At the anisotropic Eliashberg theory in r2SCAN level, Sc2Ni2In (space group P4/mbm) shows a r2SCAN superconducting critical temperature from the anisotropic Eliashberg equations of 0.0 K. According to r²SCAN, the (21-32) surface of Zr5Al3N (space group P63/mcm) has an E_vac − E_F of 3.5 eV. According to r²SCAN, the (112̄0) surface plane of Mg₃(BO₃)F₃ (space group P6₃/m) has a surface energy per unit area of 1.1 J m⁻². According to r2SCAN+rVV10, the (10-13) surface of InSn2Te3 (space group P-3m1) has a surface energy per unit area of 0.3 J m⁻². At the r²SCAN level, TiCr₂AlC₂ (space group P6₃/mmc) shows a magnetization M of 0.0 μB per atom. At the r²SCAN level, DyScSb (space group P4/nmm) shows a density ρ of 7.14 g/cm3, an energy above the lowest-energy combination of other phases of -64 meV per atom and a DOS at the Fermi level of 0.63 per eV per atom. At the r²SCAN level, the (410) surface plane of Zr₂Pd₃P₃ (space group Pnma) shows an E_vac − E_F of 4.5 eV. At the r²SCAN level, Zr₅O₂ (space group C2/m) shows a ρ(300 K) of 65 μΩ·cm. At the HSE06 level, Mg14CdZnO16 (space group I4/mmm) shows a calculated bandgap of 4.8 eV. At the r²SCAN level, the (023) surface plane of Sc₂TiO₅ (space group Cmcm) shows a surface energy per unit area of 1.1 J m⁻². At the rev-vdW-DF2 level, Ta2Te3 (space group C2/m) shows a density ρ of 9.43 g/cm3, an energy above the lowest-energy combination of other phases of -9 meV per atom and a DOS at the Fermi level of 0.48 per eV per atom. According to r²SCAN, Hf6CO (space group P-31c) has a calculated bandgap of 0.0 eV. At the r2SCAN+rVV10 level, ZrRhCu₂ (space group Pmmn) shows a density ρ of 9.28 g/cm3, an energy above the lowest-energy combination of other phases of 11 meV per atom, an E_coh of 5.43 eV atom⁻¹ and a DOS at the Fermi level of 0.46 per eV per atom. At the DD-r2SCANH with spin-orbit coupling level, ordered SnSe₀.₂₅S₀.₇₅ (space group P1̄) shows a DD-r2SCANH minimum direct gap minus fundamental gap of 0.39 eV. At the phonons alone in r2SCAN, at 300 K level, Nb2SiC (space group P63/mmc) (spin-orbit: if heavy) shows an intrinsic (phonon-limited) resistivity ρ_e-ph at T = 300 K (r²SCAN plus SOC correction, if any) of 18.67 μΩ·cm and an electronic mean free path ℓ at T = 300 K from r²SCAN, with any spin–orbit coupling correction included of 9.1 nm. According to r2SCAN+U, MnGeO₄ (space group I4₁md) has a magnetization M of 0.0 μB per atom. According to r2SCAN+rVV10, Rb₂PtS₂ (space group Immm) has a Fröhlich coupling constant for electrons of 2.30, a large electron polaron binding energy of 43.62 meV, an electron large-polaron effective mass of 1.307 m_e, a Fröhlich α_h of 2.80, an E_b of the large hole polaron of 54.0 meV and an effective mass of the large hole polaron of 2.580 m_e. According to r2SCAN+rVV10, Ba₂GeSe (space group Cmcm) has an atomic volume of 35 Å3/atom. According to r²SCAN, ZnGa₂S₄ (space group P4̄2m) has a magnetization M of 0.0 μB per atom. At the r2SCAN with independent particles and HSE06's gap, at 589 nm level, BaY₂O₄ (space group Pnma) (gap: HSE06, wavelength: 589, thickness: 500) shows a sub-direct-gap refractive index n(589 nm) of 1.976 and a birefringence at 589 nm (if below the direct band gap) of 0.025. According to Boltzmann equation in PET-MAD, on a structure that the potential relaxed and DFT didn't, YVO₄ (space group I4₁/amd) (temperature: 300, grain: 20) has an average lattice thermal conductivity at 300 K for a grain size of 20 nm (BTE, machine-learning potential) of 4.41 W/(m K). According to HSE06, Ca₃WO₆ (space group P2₁/c) has a static dielectric constant ε_0 of 26. Experiment gives it a static permittivity of 15.3 (polycrystal, microwave dielectric measurement). At the r2SCAN+rVV10 level, Mg₃Se₂S (space group P3̄m1) shows a calculated bandgap of 2.6 eV. According to r²SCAN, the (201) surface plane of La₃Mg₇Tl₄ (space group C2/m) has a surface energy per unit area of 0.9 J m⁻². According to HSE06, Li₂CdI₄ (space group I4̄2m) has a calculated bandgap of 4.0 eV. According to r²SCAN, K₄CdAs₂ (space group R3̄m) has an atomic volume of 38 Å3/atom. When it is measured, the volume is 38.42 Å³/atom (diffraction). According to r2SCAN+rVV10, CuGeAsTe (space group Pca2₁) has a magnetization M of 0.0 μB per atom. At the r2SCAN's bands fitted to HSE06's (with spin-orbit coupling) level, pyrochlore Y₂Hf₂O₇ (space group Fd3̄m) shows a band gap used in the calculation (HSE06 with spin-orbit coupling) of 4.72 eV. According to r2SCAN+U, the (011̄2) surface plane of YMoF₆ (space group R3̄) has a surface energy per unit area of 0.7 J m⁻². According to AMSET without the carriers' screening of phonons (r2SCAN's bands fitted to HSE06's, with spin-orbit coupling), Ag₂GaBS₄ (space group I4̄) has a μ_e (AMSET, 600 K) of 86 cm²/(V s), an n-type PF_max at 600 K calculated with AMSET of 4.5 μW/(cm K²), a Seebeck coefficient calculated with AMSET at 600 K and an electron concentration of 10¹⁹ cm⁻³ of -203 μV/K, a maximum n-type thermoelectric figure of merit at 600 K for an assumed κ_L of 0.23, an electron mobility μ_e at 600 K along the second-highest-mobility axis (AMSET) of 82 cm²/(V s) and an inverse electron lifetime due to polar phonons in the impurity-free crystal at 600 K of 73.4 per ps. At the r2SCAN+rVV10 level, Ca₃SbBO₃ (space group P6₃/mmc) shows a shear modulus of 47 GPa and a Young's modulus of elasticity of 115 GPa. According to HSE06+D3, ordered Cd₀.₅Zn₀.₅GeAs₂ (space group I4̄) has a calculated bandgap of 1.0 eV.